DFT results

When VGe2Sb (P3m1) (at 6 GPa) is calculated with optB88-vdW, the calculated band-gap energy is 0.00 eV. When orthorhombic lead hafnium titanium oxide Pb₂HfTiO₆ (Pmm2) (+1.5% uniaxial deformation along [010], cell otherwise fixed) is calculated with RPBE, the calculated band-gap energy is 2.39 eV. We ran r2SCAN+rVV10+SOC on monoclinic niobium molybdenum sulfide NbMoS₄ (Cm) (remark: doubtful: it includes the strain energy of another functional's geometry) and found that its E_f is -1.17 eV per atom. When rhombohedral C₅Ge₇ (R3) is calculated with r2SCAN meta-GGA, the ρ is 5.741 g/cc, the mean nearest-neighbour (NN) spacing is 1.860 Å, the cell parameter a is 5.797 Å, the c-axis lattice parameter is 16.95 Å and the mean C-site bond distance (CN = 4) is 1.939 Å. When tetragonal aluminum scandium indium nitride Al₂ScInN₄ (I4̄m2) is calculated with GGA-PBEsol, the E_f is -1.03 eV per atom. We ran PET-MAD-S 1.6 (machine-learned potential) on cubic YB₆ (yttrium hexaboride) (Pm3̄m) (remark: without LO-TO splitting) and found that its highest phonon wavenumber at q = 0 (without LO–TO splitting) is 1376 cm-1. When beta-Ge3N4 (P63/m) is calculated with B3LYP, the calculated Eg^dir is 4.046 eV. When ε-tantalum mononitride (P6̄2m) is calculated with GGA-PBE, the cell parameter a is 5.228 Å, the c-axis lattice parameter is 2.924 Å, the ρ is 14.03 g/cc and the mean nearest-neighbour (NN) spacing is 2.094 Å. Experimentally, TaN (P-62m) has a = 5.191, c = 2.906 Å (ε, hexagonal) and a density of 14.1 g/cm³ (hexagonal, directly measured, not X-ray density). When NbTaGe2 (P4/mmm) is calculated with PET-MAD-S 1.6 (machine-learned potential), the E_f is -0.05 eV per atom. When hexagonal TiS₂ (titanium(IV) sulfide) (P6₃/mmc) (pressurized to 4 GPa) is calculated with MACE-MPA-0 (machine-learned potential), the volume is 18.5 Å3/atom. Experiment gives TiS2 (C2/m) at ambient pressure a volume of 39.12 Å³/atom (diffraction). We ran GGA-PBE on rhombohedral O₆SiSnW (R3) (under uniaxial strain of +0.5% in the [0001] direction) and found that its cell parameter a is 5.474 Å, its c-axis lattice parameter is 13.91 Å, its ρ is 5.887 g/cc, its mean nearest-neighbour (NN) spacing is 1.858 Å, its min. O–1NN distance is 1.804 Å and its distance from O to its farthest first-shell neighbor is 1.871 Å. When L10 AuCu (P4/mmm) (+0.5% biaxial strain in the (001) plane) is calculated with DFT-LDA, the volume is 13.8 Å3/atom. In the lab, unstrained AuCu (P4/mmm) shows a volume of 14.39 Å³/atom (diffraction). We ran GGA-PBE on tetragonal lanthanum nickel gallium antimonide La₂NiGaSb₄ (P4̄m2) and found that its volume is 25.6 Å3/atom. We ran GGA-PBEsol on rutile vanadium(IV) oxide (P4₂/mnm) ((100)-plane biaxial strain: +0.8%) and found that its magnetization M is 0.33 μ_B/atom. We ran rVV10 on ZrPtSe4 (P2/m) (+3.38% shear strain between [001] and [010]) (remark: without LO-TO splitting) and found that its highest phonon wavenumber at q = 0 (without LO–TO splitting) is 223 cm-1. We ran PET-OMat-S (machine-learned potential) on trigonal ordered Ge₀.₂₅Si₀.₇₅ (P3m1) ((101̄0)-plane biaxial strain: -2%) and found that its energy relative to the unstrained structure is 10.03 meV per atom and its direction-averaged in-plane stress σip (positive for tension) is -3.852 GPa. When orthorhombic Pt-Ni-Al compound PtNi₂Al₃ (Fmm2) (under uniaxial strain of +1.2% in the [100] direction) is calculated with r2SCAN meta-GGA, the cell parameter a is 4.795 Å, the lattice parameter b is 8.250 Å, the c-axis lattice parameter is 8.142 Å, the ρ is 8.113 g/cc, the mean nearest-neighbour (NN) spacing is 2.425 Å and the min. Al–1NN distance is 2.421 Å. We ran r2SCAN meta-GGA on tetragonal ordered CdS₀.₂₅Te₀.₇₅ (P4̄m2) (remark: doubtful: it includes the strain energy of another functional's geometry) and found that its E_f is -0.59 eV per atom. When trigonal B₂GaN₂P (P3m1) is calculated with GGA-PBEsol, the calculated band-gap energy is 0.62 eV. We ran AM05 on hexagonal Ta-Mn-Sn compound Ta₃Mn₃Sn₂ (P6̄m2) and found that its volume is 16.1 Å3/atom. When monoclinic indium gallium aluminum sulfide In₂GaAlS₆ (Cm) is calculated with SevenNet-0 (machine-learned potential), the lowest optical phonon frequency at Γ (imaginary shown as negative) is 39.63 cm-1. We ran MACE-MPA-0 (machine-learned potential) on hexagonal manganese(II) telluride (under uniaxial strain of +0.5% in the [11̄00] direction) and found that its volume is 23.9 Å3/atom. Measurements on unstrained MnTe (P63/mmc) find a volume of 25.20 Å³/atom (diffraction). When trigonal Hg₃Mg₃S₅Se (P3m1) is calculated with PET-OMat-S (machine-learned potential), the E_f is -0.75 eV per atom. When cubic MoO₆Sr₂Zn is calculated with LDA+U, the calculated Eg^dir is 2.548 eV.